First-principles data

* W5Mo2 (Fmmm): SevenNet-0 (machine-learned potential) lowest optical phonon at the zone centre (negative if imaginary) 28.26 cm⁻¹
* Ge4SnS3Te2 (I4mm): SevenNet-l3i5 (machine-learned potential) lowest optical phonon at the zone centre (negative if imaginary) -133.0 cm⁻¹
* Sr2TiSnO6 (P4/mmm), under an applied pressure of 9 GPa: rev-vdW-DF2 calculated band gap 3.10 eV
* Ni3Fe (I4/mmm): PBE net moment 1.13 μB per atom [expt.: Ni3Fe (Pm-3m): saturation moment per atom 1.183 μB (magnetic induction)]
* PtSTe (R3m): PBEsol density of states within about 0.2 eV of the Fermi level 0.619 states/eV per atom, mean Fermi velocity 3.361 10⁵ m/s
* Mn2Fe5 (R-3m), under uniaxial strain of +4.5% in the [0001] direction, other dimensions fixed: r2SCAN (remark: doubtful) density of states within about 0.2 eV of the Fermi level 1.792 states/eV per atom
* PbCd2S3 (Imm2): RPBE volume 30.3 Å³ per atom
* Ag2CrTa6O18 (C2/m): PBE+U net moment 0.07 μB per atom
* Sc2Ga (P63/mmc): PBEsol density of states within about 0.2 eV of the Fermi level 1.393 states/eV per atom
* Sr2AlSbO6 (Fm-3m): PBEsol volume 11.8 Å³ per atom
* Ge3Si7 (Cm), -0.8% uniaxial strain along [010]: RPBE hole mass (harmonic mean over directions) 0.178 m_e
* Rh6AgNi (P-6m2): LDA net moment 0.39 μB per atom
* Ho3Co11C4 (P6/mmm): PBE (remark: 4f levels left out) calculated gap between filled and empty bands at the mesh's k-points, which can be wider than the band gap (0 if under 0.1 eV) 0.00 eV
* RhPt (R-3m), -4.5% biaxial strain in the (10-10) plane: LAK density of states within about 0.2 eV of the Fermi level 1.335 states/eV per atom, mean Fermi velocity 4.891 10⁵ m/s
* Bi2TiWO8 (C2): HSE06 calculated smallest direct gap 3.101 eV
* NbWMo2Ge8 (Pmmm): PBEsol energy of formation -0.24 eV per atom
* rutile TiO2 (P42/mnm): BLYP shear modulus (Hill average) 106.5 GPa, Young's modulus (Hill average) 270.9 GPa, elastic constant C11 249.5 GPa, elastic constant C12 160.4 GPa, elastic constant C13 140.3 GPa [expt.: shear modulus 113.6 GPa (rutile, 298 K), Young's modulus 283 GPa (rutile, ceramic), C11 269 GPa (rutile, 298 K), C12 177 GPa, C13 146 GPa (rutile, 298 K)]
* Mg3PAs (Cmme): PBEsol hole mass (harmonic mean over directions) 0.469 m_e
* ordered GeS0.5Se0.5, atomically thin sheet, +1% in-plane uniaxial strain perpendicular to the shortest lattice vector: LDA energy relative to the unstrained cell 0.187 meV/atom, uniaxial stress, positive in tension 0.213 N/m
* zinc blende GaSb (F-43m), +3% [111] uniaxial strain: MACE-MPA-0 (machine-learned potential) volume 30.4 Å³ per atom
* Si2GeSn (P3m1), -3% biaxial strain in the (0001) plane: rVV10 density of states within about 0.2 eV of the Fermi level 0.310 states/eV per atom, energy relative to the unstrained cell 15.93 meV/atom, mean in-plane stress, positive in tension -3.260 GPa
* NiCuAl2 (Imm2), +0.5% uniaxial strain along [001]: PBEsol lattice constant a 2.743 Å, lattice constant b 7.764 Å, lattice constant c 4.759 Å, density 5.774 g/cm³, mean distance to the nearest neighbour 2.479 Å, shortest distance from Ni to its first shell of neighbours 2.474 Å
* C (Fd-3m), strained +1.8% in shear between [110] and [001]: PBEsol static permittivity 5.8 [expt.: unstrained C (cubic, Fd-3m): static permittivity 5.7]
* Os2AuZn4Ga (R-3m): PBE density of states within about 0.2 eV of the Fermi level 0.373 states/eV per atom
* Si4C3Ge (Cm), -1.5% uniaxial strain along [100]: PBEsol longest distance from Si to its first shell of neighbours 2.102 Å, mean transverse strain 0.375 %
* ordered Si0.5Ge0.5O2 (P21/c), +0.75% (001) biaxial strain: r2SCAN longest distance from O to its first shell of neighbours 1.902 Å, strain normal to the (001) plane -0.403 %
* Sr2TiRuO6 (I4/m), ε_biax = +2.4% in the (001) plane, all other strains zero: SevenNet-0 (machine-learned potential) energy relative to the unstrained cell 14.09 meV/atom, mean in-plane stress, positive in tension 7.217 GPa
* ordered KCaAs0.5Sb0.5 (P4mm): LDA bulk modulus 23 GPa
* Hf2CoPtSi4 (Pm), +4.5% (001) biaxial strain: LDA longest distance from Hf to its first shell of neighbours 3.249 Å, strain normal to the (001) plane -4.059 %
* InAlN2 (P3m1): PBEsol (remark: doubtful) static permittivity 11.0
* TlCl (Fm-3m): PBE mean electronic relative permittivity 4.073 [expt.: TlCl (Pm-3m): electronic permittivity 5.1 (square of refractive index)]
* CuGaO2 (P4mm): LDA (remark: doubtful: it includes the strain energy of another functional's geometry) energy of formation -0.94 eV per atom